HISS run on Sr2MnGe2OS6 in P-421m, no spin (remark: doubtful: it includes the strain energy of another functional's geometry) finished: energy relative to the ferromagnetic start = 4938 meV per Mn atom
PET-OMat-S (machine-learned potential) run on orthorhombic Ru₄NiCu₃Al₈ in #38 finished: volume = 13 Å³ per atom
MACE-MPA-0 (machine-learned potential) run on hexagonal CsLaTe₂ in #194 finished: elastic constant C44 = 12.70 GPa, Poisson's ratio (Hill average) = 0.270, longitudinal speed of sound in a polycrystal = 3.047 km/s, transverse speed of sound in a polycrystal = 1.712 km/s, elastic Debye temperature = 160.1 K
PET-OMat-S (machine-learned potential) run on rhombohedral In₄Al₃Sb₇ in #160, ordering with R3m symmetry, 29% of pairs unlike finished: shear modulus (Hill average) = 20.60 GPa, Young's modulus (Hill average) = 52.98 GPa, elastic constant C11 = 72.71 GPa, elastic constant C12 = 28.28 GPa, elastic constant C13 = 22.13 GPa, elastic constant C33 = 81.10 GPa
r2SCAN meta-GGA run on trigonal Ti₃TaTl₂C₂ in #156, 3 GPa finished: density of states within about 0.2 eV of the Fermi level = 0.353 states/eV per atom
DFT-LDA run on inverse Heusler Fe2CoSi in F-43m, +2% biaxial strain in the (001) plane finished: magnetic moment = 1.2 μB per atom; vs experiment: unstrained Fe2CoSi (F-43m): saturation moment per atom 1.3 μB (polycrystal, 1.8 K, SQUID magnetometry)
BEEF-vdW run on Cd2GeO4 in I4/mmm, on the lattice of Pb2GeO4 finished: reflectance at 589 nm = 21.55 %, refractive index at 589 nm = 2.504, extinction coefficient at 589 nm = 0.700, refractive index at 193 nm = 1.923, extinction coefficient at 193 nm = 1.094
r²SCAN+rVV10 run on monoclinic HfTiS₂Se₂ in #8 finished: lowest optical phonon at the zone centre (negative if imaginary) = 16.19 cm⁻¹